First-principles data

We ran LAK on AuIr5 (space group P4/mmm) and found that its cell volume per atom is 15.3 Å^3/atom.
We ran DFT (LDA) on In2Sn2Ag3Cu3 (space group Pm) and found that its cell volume per atom is 17.9 Å^3/atom.
When Mg3BeS2Se2 (space group R3m) is calculated with DFT-PBEsol, the cell volume per atom is 22.0 Å^3/atom.
When Ti2N2Te (space group P-3m1) is calculated with DFT-PBEsol, the cell volume per atom is 13.9 Å^3/atom.
In the lab, Ca2PI (R-3m) shows a volume of 29.75 Å³/atom (diffraction). When Ca2PI (space group P3m1) is calculated with DFT (LDA), the cell volume per atom is 30.6 Å^3/atom.
We ran SevenNet-0 (machine-learned potential) on Ir6PtNi (space group P4/nmm) and found that its cell volume per atom is 14.3 Å^3/atom.
We ran DFT-PBEsol on TiBa2O3F2 (space group P4/nmm) and found that its cell volume per atom is 15.3 Å^3/atom.
We ran DFT-r2SCAN on Zr4C2AsSe (space group P-6m2) and found that its cell volume per atom is 16.5 Å^3/atom.
When CrMg2N3 (space group C2/c) is calculated with DFT-r2SCAN, the cell volume per atom is 11.0 Å^3/atom.
We ran DFT-PBEsol on GaIn6As2Sb5 (space group R3m) and found that its cell volume per atom is 31.9 Å^3/atom.
When Ta4Ca3NaN8 (space group R-3m) (-0.75% strain applied along the [11-20] axis) is calculated with DFT-r2SCAN, the cell volume per atom is 11.9 Å^3/atom.
We ran DFT-PBEsol on La6GePb2 (space group Amm2) and found that its cell volume per atom is 31.1 Å^3/atom.
We ran DFT-HSE06 on Hf2LiCl6 (space group P-31m) (at 2 gigapascals) and found that its cell volume per atom is 20.8 Å^3/atom.
We ran r2SCAN+rVV10 on Zn5Hg2S7 (space group R3m) and found that its cell volume per atom is 21.0 Å^3/atom.
When Y2C3N6 (space group C2/m) (+2% strain applied along the [010] axis) is calculated with DFT-PBEsol, the cell volume per atom is 12.6 Å^3/atom.
When C5FeO5 (C2/c) is measured, the volume is 16.01 Å³/atom (diffraction). We ran LDA+U on C5FeO5 (space group C2/c) and found that its cell volume per atom is 12.9 Å^3/atom.
Measurements on Ag (Fm-3m) find a volume of 17.05 Å³/atom (293 K, diffraction). When body-centered cubic Ag is calculated with r2SCAN-L, the cell volume per atom is 17.9 Å^3/atom.
When NaCoBa2N (space group P4/mmm) is calculated with BEEF-vdW, the cell volume per atom is 26.0 Å^3/atom.
We ran DFT-PBEsol on PtSn2NbTe7Se (space group Pm) (-0.75% strain applied along the [001] axis) and found that its cell volume per atom is 27.9 Å^3/atom.
When Ti2ZrHfTe8 (space group P2/m) (-0.75% strain applied along the [100] axis) is calculated with rev-vdW-DF2, the cell volume per atom is 28.1 Å^3/atom.
When MnGeO2 (space group Cmc21) ((010) plane strained biaxially by +2%) is calculated with r2SCAN+rVV10, the cell volume per atom is 13.5 Å^3/atom.
When GaY2Sc2N5 (space group R-3m) is calculated with PET-OMat-S (machine-learned potential), the cell volume per atom is 12.4 Å^3/atom.
We ran DFT (LDA) on CdHf4C2As (space group P-6m2) and found that its cell volume per atom is 15.9 Å^3/atom.
When NiSeO3 (space group Pnma) ((001) plane strained biaxially by -3%) is calculated with DFT-r2SCAN (remark: not the ground state), the cell volume per atom is 10.5 Å^3/atom.
We ran DFT-HSE06 on Cu2NiTi (space group P21/m) ((001) plane strained biaxially by +0.5%) and found that its cell volume per atom is 12.7 Å^3/atom.
We ran DFT-r2SCAN on GaNiTi4N2 (space group P-6m2) (-1.5% strain applied along the [1-100] axis) and found that its cell volume per atom is 12.3 Å^3/atom.
When NiVSi (space group P-62m) is calculated with DFT-PBEsol (remark: not the ground state), the cell volume per atom is 11.9 Å^3/atom.
We ran DFT-r2SCAN on Cu7Ir (space group P-6m2) and found that its cell volume per atom is 13.2 Å^3/atom.
When Cu3Au-type Ni3Pt (spin-polarized, FM) is calculated with DFT-PBEsol, the cell volume per atom is 11.7 Å^3/atom.
We ran PET-OMAD-S (machine-learned potential) on Cd6Se5Te (space group P-3m1) and found that its cell volume per atom is 23.1 Å^3/atom.
When PdCeAs2 (space group P4/nmm) is calculated with DFT-PBEsol, the cell volume per atom is 19.3 Å^3/atom.
When double perovskite IrZnLa2O6 (at 7.5 gigapascals) is calculated with DFT-r2SCAN, the cell volume per atom is 12.2 Å^3/atom.